Computed values

- Al$_5$As$_2$Sb$_3$ (space group R$\bar{3}$m, No. 166), -2% uniaxial deformation along [0001]: r2SCAN cell parameter a 3.869 Å, unit-cell parameter c 48.95 Å, crystallographic density D$_x$ 5.103 g/cc, average nearest-neighbor distance ⟨d$_{NN}$⟩ 2.718 Å, shortest Al–X distance (X in the first shell) 2.640 Å, largest Al–ligand distance in the first coordination shell 2.883 Å
- Cd$_3$BeS$_2$Te$_2$ (space group Pm, No. 6), (001) plane strained biaxially by -0.75%: HSE06 cell parameter a 7.240 Å, lattice parameter b 4.196 Å, unit-cell parameter c 7.466 Å, crystallographic density D$_x$ 5.185 g/cc, average nearest-neighbor distance ⟨d$_{NN}$⟩ 2.409 Å, shortest Te–X distance (X in the first shell) 2.449 Å
- zirconium germanate (space group P4/nbm, No. 125), (001) plane strained biaxially by +2%: HSE06 cell parameter a 5.221 Å, unit-cell parameter c 4.635 Å, crystallographic density D$_x$ 5.989 g/cc, average nearest-neighbor distance ⟨d$_{NN}$⟩ 1.857 Å, shortest Zr–X distance (X in the first shell) 2.228 Å, largest Zr–ligand distance in the first coordination shell 2.228 Å
- LuAlB2O6 (space group R-3), +0.8% biaxial strain in the (0001) plane: HSE06 cell parameter a 4.714 Å, unit-cell parameter c 15.01 Å, crystallographic density D$_x$ 5.512 g/cc, average nearest-neighbor distance ⟨d$_{NN}$⟩ 1.522 Å, shortest B–X distance (X in the first shell) 1.378 Å, largest B–ligand distance in the first coordination shell 1.378 Å
- CsRbCa$_2$Bi$_2$ (space group P4mm, No. 99): HSE06 cell parameter a 5.501 Å, unit-cell parameter c 8.861 Å, crystallographic density D$_x$ 4.437 g/cc, average nearest-neighbor distance ⟨d$_{NN}$⟩ 3.473 Å
- FeWP$_2$ (space group P6$_3$/mmc, No. 194): r2SCAN cell parameter a 3.273 Å, unit-cell parameter c 11.28 Å, crystallographic density D$_x$ 9.575 g/cc, average nearest-neighbor distance ⟨d$_{NN}$⟩ 2.308 Å
- CdZn$_3$S$_3$Se (space group P3m1, No. 156): PBEsol cell parameter a 3.891 Å, unit-cell parameter c 12.97 Å, crystallographic density D$_x$ 4.723 g/cc, average nearest-neighbor distance ⟨d$_{NN}$⟩ 2.368 Å
- V$_2$Cu (space group Fmmm, No. 69): r2SCAN cell parameter a 3.170 Å, lattice parameter b 3.841 Å, unit-cell parameter c 12.47 Å, crystallographic density D$_x$ 7.237 g/cc, average nearest-neighbor distance ⟨d$_{NN}$⟩ 2.490 Å, shortest V–X distance (X in the first shell) 2.490 Å
- Sn₂Ge₂SeSTe₂ (space group Pm), P = 2 GPa: HSE06 cell parameter a 7.146 Å, lattice parameter b 4.126 Å, unit-cell parameter c 7.400 Å, crystallographic density D$_x$ 6.021 g/cc, average nearest-neighbor distance ⟨d$_{NN}$⟩ 2.768 Å, shortest Se–X distance (X in the first shell) 2.824 Å
- ReSeTe (space group P$\bar{1}$, No. 2): rev-vdW-DF2 cell parameter a 6.848 Å, lattice parameter b 7.022 Å, unit-cell parameter c 7.037 Å, crystallographic density D$_x$ 9.200 g/cc, average nearest-neighbor distance ⟨d$_{NN}$⟩ 2.552 Å
- Y$_6$In$_3$O$_2$ (space group I4/mmm, No. 139), (001) plane strained biaxially by +2.4%: r2SCAN cell parameter a 4.799 Å, unit-cell parameter c 24.17 Å, crystallographic density D$_x$ 5.427 g/cc, average nearest-neighbor distance ⟨d$_{NN}$⟩ 2.579 Å, shortest In–X distance (X in the first shell) 3.143 Å, largest In–ligand distance in the first coordination shell 3.833 Å
- Ba$_2$PtFeZn$_6$ (space group Fm$\bar{3}$m, No. 225), P = 8 GPa: r2SCAN cell parameter a 9.317 Å, crystallographic density D$_x$ 7.538 g/cc, average nearest-neighbor distance ⟨d$_{NN}$⟩ 2.468 Å, shortest Pt–X distance (X in the first shell) 2.420 Å, largest Pt–ligand distance in the first coordination shell 2.420 Å, volume strain ε$_V$ -9.145 %
- Zr2Ti4GeAs2 (space group Amm2), +2% biaxial strain in the (001) plane: r2SCAN cell parameter a 3.768 Å, lattice parameter b 12.54 Å, unit-cell parameter c 6.916 Å, crystallographic density D$_x$ 6.058 g/cc, average nearest-neighbor distance ⟨d$_{NN}$⟩ 2.669 Å, shortest Ge–X distance (X in the first shell) 2.528 Å
- HfCoAl$_5$ (space group P4/mmm, No. 123): r2SCAN cell parameter a 4.077 Å, unit-cell parameter c 6.617 Å, crystallographic density D$_x$ 5.623 g/cc, average nearest-neighbor distance ⟨d$_{NN}$⟩ 2.542 Å
- LiSr2AuO4 (space group P4/mmm), +1% biaxial strain in the (001) plane: HSE06 cell parameter a 5.766 Å, unit-cell parameter c 3.412 Å, crystallographic density D$_x$ 6.488 g/cc, average nearest-neighbor distance ⟨d$_{NN}$⟩ 2.180 Å, shortest Li–X distance (X in the first shell) 2.065 Å, largest Li–ligand distance in the first coordination shell 2.065 Å
- Nb$_5$Ir$_7$ (space group Pmm2, No. 25), +2.4% uniaxial deformation along [010]: r2SCAN cell parameter a 2.807 Å, lattice parameter b 14.04 Å, unit-cell parameter c 4.802 Å, crystallographic density D$_x$ 15.88 g/cc, average nearest-neighbor distance ⟨d$_{NN}$⟩ 2.744 Å, shortest Ir–X distance (X in the first shell) 2.726 Å
- MoReS4, sheet: r2SCAN (remark: doubtful) cell parameter a 3.167 Å, distance between the outermost atomic planes 3.200 Å
- ZrTi2SnS8 (space group C2/m): r2SCAN cell parameter a 12.53 Å, lattice parameter b 7.008 Å, unit-cell parameter c 7.389 Å, crystallographic density D$_x$ 3.550 g/cc, average nearest-neighbor distance ⟨d$_{NN}$⟩ 2.469 Å, conventional-cell β 125.8 °
- YTiAu$_6$ (space group P1, No. 1): r2SCAN cell parameter a 4.818 Å, lattice parameter b 4.954 Å, unit-cell parameter c 6.147 Å, crystallographic density D$_x$ 14.92 g/cc, average nearest-neighbor distance ⟨d$_{NN}$⟩ 2.836 Å
- Hf$_3$S$_4$SeTe (space group P3m1, No. 156): r²SCAN+D3(BJ) cell parameter a 3.683 Å, unit-cell parameter c 18.32 Å, crystallographic density D$_x$ 6.717 g/cc, average nearest-neighbor distance ⟨d$_{NN}$⟩ 2.600 Å
- Li$_3$UO$_4$ (space group I4/mmm, No. 139): PBEsol cell parameter a 4.436 Å, unit-cell parameter c 8.381 Å, crystallographic density D$_x$ 6.501 g/cc, average nearest-neighbor distance ⟨d$_{NN}$⟩ 2.073 Å
- Ba$_4$As$_2$O (space group I4mm, No. 107): PBEsol cell parameter a 5.057 Å, unit-cell parameter c 17.39 Å, crystallographic density D$_x$ 5.341 g/cc, average nearest-neighbor distance ⟨d$_{NN}$⟩ 2.849 Å
- Ru3PtNiAl5 (space group P4mm): r2SCAN cell parameter a 3.004 Å, unit-cell parameter c 14.60 Å, crystallographic density D$_x$ 8.724 g/cc, average nearest-neighbor distance ⟨d$_{NN}$⟩ 2.553 Å, shortest Pt–X distance (X in the first shell) 2.663 Å, largest Pt–ligand distance in the first coordination shell 3.004 Å
- MnP-type molybdenum monoarsenide (space group Pnma, No. 62), (001) plane strained biaxially by +1%: r2SCAN cell parameter a 6.099 Å, lattice parameter b 3.414 Å, unit-cell parameter c 6.318 Å, crystallographic density D$_x$ 8.628 g/cc, average nearest-neighbor distance ⟨d$_{NN}$⟩ 2.544 Å, shortest Mo–X distance (X in the first shell) 2.544 Å
- BaCu$_2$InSe$_3$S (space group Cm, No. 8), -4.5% uniaxial deformation along [010]: r2SCAN cell parameter a 8.753 Å, lattice parameter b 9.191 Å, unit-cell parameter c 6.562 Å, crystallographic density D$_x$ 5.485 g/cc, average nearest-neighbor distance ⟨d$_{NN}$⟩ 2.516 Å, shortest Ba–X distance (X in the first shell) 3.143 Å
- Co$_2$Ga$_3$ (space group P$\bar{3}$m1, No. 164): r2SCAN cell parameter a 3.988 Å, unit-cell parameter c 4.843 Å, crystallographic density D$_x$ 8.139 g/cc, average nearest-neighbor distance ⟨d$_{NN}$⟩ 2.407 Å, shortest Ga–X distance (X in the first shell) 2.399 Å, largest Ga–ligand distance in the first coordination shell 2.893 Å
- inverse Heusler Fe2CoSi (space group F-43m): r2SCAN cell parameter a 5.566 Å, crystallographic density D$_x$ 7.656 g/cc, average nearest-neighbor distance ⟨d$_{NN}$⟩ 2.410 Å; vs expt.: a = 5.64 Å (polycrystal, 295 K, powder X-ray diffraction)
- K$_2$Li$_3$Br$_5$ (space group C2/m, No. 12): r2SCAN cell parameter a 14.40 Å, lattice parameter b 4.216 Å, unit-cell parameter c 10.05 Å, crystallographic density D$_x$ 3.055 g/cc, average nearest-neighbor distance ⟨d$_{NN}$⟩ 2.696 Å, conventional-cell β 117.4 °
- BiSb$_3$Te$_6$ (space group C2/m, No. 12), C2/m ordering, 37% unlike pairs: PBEsol (remark: doubtful: the k-mesh, or the interpolation on it, may be too coarse) cell parameter a 7.334 Å, lattice parameter b 23.01 Å, unit-cell parameter c 7.895 Å, conventional-cell β 111.3 °
- WRuCu (space group I4mm, No. 107): r2SCAN cell parameter a 3.136 Å, unit-cell parameter c 8.399 Å, crystallographic density D$_x$ 14.01 g/cc, average nearest-neighbor distance ⟨d$_{NN}$⟩ 2.617 Å, shortest W–X distance (X in the first shell) 2.615 Å, largest W–ligand distance in the first coordination shell 3.136 Å
- SnPb4S2Te3 (space group I4mm), +0.8% biaxial strain in the (001) plane: HSE06 cell parameter a 4.492 Å, unit-cell parameter c 31.52 Å, crystallographic density D$_x$ 7.282 g/cc, average nearest-neighbor distance ⟨d$_{NN}$⟩ 2.956 Å, shortest Te–X distance (X in the first shell) 3.083 Å, largest Te–ligand distance in the first coordination shell 3.615 Å
- Ba1 P2 Sr1 Zn1 (space group Cmc2₁, No. 36): r2SCAN cell parameter a 4.295 Å, lattice parameter b 16.72 Å, unit-cell parameter c 7.510 Å, crystallographic density D$_x$ 4.339 g/cc, average nearest-neighbor distance ⟨d$_{NN}$⟩ 2.744 Å